Task: estimate the PBE result for Cr3Si (Pm-3n) (-3.6% biaxial strain in the (111) plane, other dimensions held).
Answer: DOS near E_F (about ±0.2 eV) 0.652 states/eV per atom, total energy per atom referenced to zero strain 63.47 meV/atom and mean in-plane stress σ_∥ (positive = tensile) -25.61 GPa

Q: What does MACE-MPA-0 (machine-learned potential) give for ScRe₆Ge₆ (P6/mmm)?
A: The atomic volume is 16 A^3/atom.

Q: What does CHGNet 0.3.0+D3(BJ) (machine-learned potential) give for LiAsF6 (R-3)?
A: The atomic volume is 12 A^3/atom.

Q: What does PBEsol give for yavapaiite-type BaMoP₂O₈ ((001) plane strained biaxially by +0.8%)?
A: The total energy per atom referenced to zero strain is 0.526 meV/atom and the mean in-plane stress σ_∥ (positive = tensile) is 1.048 GPa.

Task: estimate the PBEsol result for NiAs-type molybdenum mononitride (P6₃/mmc).
Answer: a-axis length 2.830 Å, c-axis lattice parameter 5.647 Å, theoretical density 9.320 g/cm3 and ⟨d_NN⟩ 2.160 Å
When MoN (hexagonal) is measured, the density is 9.18 g/cm³ (theoretical (full) density).

Task: estimate the LDA result for Ru₃Co₃Al₂ (P-6m2) (remark: doubtful).
Answer: atomic volume 12 A^3/atom

Q: What does r²SCAN give for dipotassium tungstate (K₂WO₄) (C2/m)?
A: The effective mass of electrons is 2.11 m0.

Q: What does GFN1-xTB (tight binding) give for Nb2S3Se (P3m1) (-1% biaxial strain in the (0001) plane)?
A: The atomic volume is 16 A^3/atom.

Q: What does LAK give for LiScN₂I₂ (P2₁/c) (remark: doubtful: it includes the strain energy of another functional's geometry)?
A: The E_f is -0.9 eV atom⁻¹.

Q: What does r²SCAN give for Rb₂CoSi₂O₆ (C222₁)?
A: The magnetic moment per atom is 0.3 Bohr magnetons per atom.

Q: What does PBEsol give for RhAl4 (I4/m)?
A: The atomic volume is 15 A^3/atom.

Task: estimate the HSE06 result for BaCdOSe (Pm) (using the BaHgOSe cell parameters).
Answer: calculated bandgap 1.2 eV

Q: What does PBEsol give for Pt₃PdSi₄ (Pm)?
A: The minimum first-shell coordination distance d_min of Pt is 2.416 Å and the distance from Pt to its farthest first-shell neighbor is 2.912 Å.

Q: What does GFN1-xTB (tight binding) give for hexagonal close-packed palladium ((10-10) plane strained biaxially by -1%)?
A: The total energy per atom referenced to zero strain is 0.290 meV/atom and the mean in-plane stress σ_∥ (positive = tensile) is -0.215 GPa.

Q: What does PBEsol give for L12 MnNi₃ (Pm-3m)?
A: The B_0 is 202 GPa.

Q: What does LAK give for Al (Fm-3m)?
A: The DOS near E_F (about ±0.2 eV) is 0.336 states/eV per atom, the Fermi velocity averaged over the Fermi surface is 15.63 10⁵ m/s, the direction-averaged Drude plasma frequency is 12.36 eV and the ρ_0λ averaged over transport directions is 5.424 10⁻¹⁶ Ω m².
Experimentally, it has a plasma energy of 14.75 eV (fcc, optical) and a product of resistivity and mean free path of 7.6 10⁻¹⁶ Ω m² (single crystal, by Fuchs' model, residual resistivity against thickness).

Q: What does PBEsol give for rocksalt manganese monoxide (Fm-3m) (remark: not the ground state)?
A: The theoretical density is 5.766 g/cm3, the ⟨d_NN⟩ is 2.170 Å, the a-axis length is 4.339 Å and the average distance from the Mn site to its 6 nearest neighbors is 2.170 Å.
In the lab, it shows a density of 5.4 g/cm³ (manganosite) and a = 4.445 Å (rock-salt, listed as Mn1-xO).

Task: estimate the PBE result for ordered NbSe₁.₅Te₀.₅ (P-6m2) (P3m1 atomic arrangement with 15% mixed pairs) (remark: doubtful: it includes the strain energy of another functional's geometry).
Answer: energy measured from that of the P3m1 ordering with an unlike-pair fraction of 20% 5.424 meV/atom

Task: estimate the PBE result for Au₄MnO₄ (I-42m) (-0.75% uniaxial deformation along [001]).
Answer: strain averaged over the two transverse directions 0.296 %

Task: estimate the PBEsol result for a sheet of GeSe (-2% biaxial strain in its plane).
Answer: valence band maximum below the vacuum level 3.9 eV

Q: What does EAM (force field) give for Ti₃Mo₃Co₇ (R3m) ((11-20) plane strained biaxially by -0.75%)?
A: The total energy per atom referenced to zero strain is 1.362 meV/atom and the mean in-plane stress σ_∥ (positive = tensile) is -2.163 GPa.

Task: estimate the GFN1-xTB (tight binding) result for Sn3Ge5 (Pm) (+0.5% biaxial strain in the (001) plane).
Answer: atomic volume 27 A^3/atom

Task: estimate the r²SCAN+rVV10 result for Pd₃Co₃GeSi₂ (P-6).
Answer: DOS near E_F (about ±0.2 eV) 0.443 states/eV per atom, spin polarization near E_F -61.56 % and maximum spin magnetic moment on a single atom 1.192 μB

Q: What does r²SCAN give for NiFe (R-3m)?
A: The atomic volume is 11 A^3/atom.
Experiment gives NiFe (P4/mmm) a volume of 11.49 Å³/atom (diffraction).